First-principles data

ZnGaGeN<sub>3</sub> (space group Cc, no. 9), O<sub>N</sub> center by derived from HSE06, and from a hydrogen-like model (on r2SCAN+rVV10's band mass), and from the study of a defect (r2SCAN+rVV10, against HSE06's band edges) → ionized donor formation energy with the Fermi level at the conduction band minimum 1.54 eV
B2 MgAu (space group Pm-3m, no. 221), (110) surface by r2SCAN meta-GGA → specific surface energy 0.92 J/m^2
rhombohedral YOCl by HSEsol → magnetic moment per atom 0.00 μ_B/atom
La6Rh5 (space group P-31c) by r2SCAN meta-GGA → magnetic moment per atom 0.00 μ_B/atom
Rb<sub>5</sub>AuSe<sub>2</sub> (space group I4/mcm, no. 140) by r2SCAN+rVV10 → mean atomic volume 35.2 Å³/atom
Cr2GeO6 (space group Pnma) by r2SCAN meta-GGA → magnetic moment per atom 0.44 μ_B/atom
orthorhombic BeSiN2 (space group Pna21) by r2SCAN meta-GGA → effective mass of electrons 0.48 m₀
Tl<sub>2</sub>SrTe<sub>2</sub> (space group P-3m1, no. 164) by optB86b-vdW → magnetic moment per atom 0.00 μ_B/atom
HgZn<sub>3</sub>S<sub>4</sub> (space group I-42m, no. 121) by r2SCAN+rVV10 → mean atomic volume 20.7 Å³/atom
Sr<sub>2</sub>TaO<sub>4</sub> (space group I4/mmm, no. 139), neutral V<sub>O</sub> center by r2SCAN meta-GGA → vacancy-induced change in total magnetic moment 1.61 Bohr magnetons
W<sub>2</sub>Tc<sub>3</sub> (space group P4<sub>2</sub>/mnm, no. 136) by r2SCAN meta-GGA → rigidity modulus 118 GPa, Young's modulus 315 GPa
GeSi<sub>7</sub> (space group I2<sub>1</sub>3, no. 199) by r2SCAN+rVV10 → ρ<sub>calc</sub> 2.75 g cm⁻³, ΔE vs. competing phases 3 meV per atom, cohesive energy (E<sub>coh</sub>) 4.72 eV per atom
Cu3Sn4I (space group R-3m) by r2SCAN+rVV10 → mean atomic volume 22.4 Å³/atom
Cs<sub>2</sub>Li<sub>2</sub>SeS (space group Pmma, no. 51), (110) surface by r2SCAN meta-GGA → ionization potential (semilocal DFT) 3.83 eV, electron affinity (semilocal DFT) 0.92 eV
Zn<sub>3</sub>Ga<sub>2</sub>Sn<sub>2</sub>SiN<sub>8</sub> (space group Pc, no. 7) by r2SCAN meta-GGA → theoretical E<sub>g</sub> 1.56 eV
Ga<sub>23</sub>Sn<sub>2</sub>As<sub>23</sub> (space group Pmm2, no. 25) by r2SCAN meta-GGA → magnetic moment per atom 0.00 μ_B/atom
spinel CoCr<sub>2</sub>O<sub>4</sub> (space group Fd-3m, no. 227) by HSE06 hybrid DFT → mean atomic volume 10.3 Å³/atom [lab value: volume = 10.34 Å³/atom (diffraction)]
AgCdZnAlS4 (space group I-4), Pd on Ag's site by the study of a defect (r2SCAN+rVV10, against HSE06's band edges) → ΔE<sub>f</sub> of the defect at midgap under optimal growth conditions for its formation 1.27 eV
CoNi4Cu11 (space group P4/mmm) by r2SCAN meta-GGA → rigidity modulus 67 GPa, Young's modulus 179 GPa
Sr<sub>12</sub>Ge<sub>3</sub>SiO<sub>8</sub> (space group P4<sub>2</sub>/nmc, no. 137), (001) surface by r2SCAN meta-GGA (remark: may be polar) → specific surface energy 0.95 J/m^2
Bi4Ti3O12 (space group Cc) by r2SCAN meta-GGA → mean atomic volume 12.9 Å³/atom [lab value: Bi4Ti3O12 (Fmmm): volume = 12.97 Å³/atom (diffraction)]
Zr<sub>30</sub>BeIn<sub>4</sub>CBi<sub>18</sub> (space group P31m, no. 157) by DFT-LDA → magnetic moment per atom 0.00 μ_B/atom
ZnGaSnAs3 (space group Imm2) by r2SCAN+rVV10 → formation energy from the elements -0.27 eV per atom
IrIn3 (space group P42/mnm), (111) surface by RPBE → RPBE-calculated hydrogen adsorption energy ΔE_H* -0.41 eV, RPBE-calculated sulfur adsorption energy ΔE_S* -0.82 eV, ΔE_H* − ΔE_S* (RPBE) 0.42 eV